Computed values

With DFT-r2SCAN, we obtain for GaNiZr₄N₂ (P-6m2, #187) an average volume per atom of 15.5 A^3/atom. With SOGGA11, we obtain for Ga₄NPAs₂ (C2, #5) an average volume per atom of 18.8 A^3/atom. Calculations on Co₄WNb₅ (P4/mmm, #123) with DFT-PBEsol yield an average volume per atom of 14.3 A^3/atom. Calculations on Sr2AuZn (P21/m) (-0.75% biaxial strain in the (001) plane) with DFT-PBEsol yield an average volume per atom of 29.1 A^3/atom. Calculations on In₄GeBi₂Te (I-42m, #121) with DFT (LDA) yield an average volume per atom of 34.2 A^3/atom. Calculations on HgCd₅STe₅ (Pmm2, #25) with MACE-MPA-0 (machine-learned potential) yield an average volume per atom of 34.8 A^3/atom. Calculations on ScAgCr2O8 (I-4m2) (at 12 GPa) with DFT-r2SCAN yield an average volume per atom of 11.4 A^3/atom. Calculations on Ag₃AsO₄ (silver arsenate) (P-43n, #218) (at 4 GPa) with DFT-PBEsol yield an average volume per atom of 13.6 A^3/atom. As measured, Ag3AsO4 (P-43n) at ambient pressure has a volume of 14.31 Å³/atom (diffraction). With DFT-r2SCAN, we obtain for Cu₆AgNi (P2/m, #10) an average volume per atom of 12.1 A^3/atom. With DFT-r2SCAN, we obtain for CuSr₂SO₆ (I4/m, #87) an average volume per atom of 11.0 A^3/atom. Calculations on SnMo₂Se₆ (Cm, #8) (-2.4% biaxial strain in the (001) plane) with rev-vdW-DF2 yield an average volume per atom of 21.7 A^3/atom. Calculations on Si3Ge4 (C2/m) (at 4 GPa) with DFT-PBEsol yield an average volume per atom of 20.7 A^3/atom.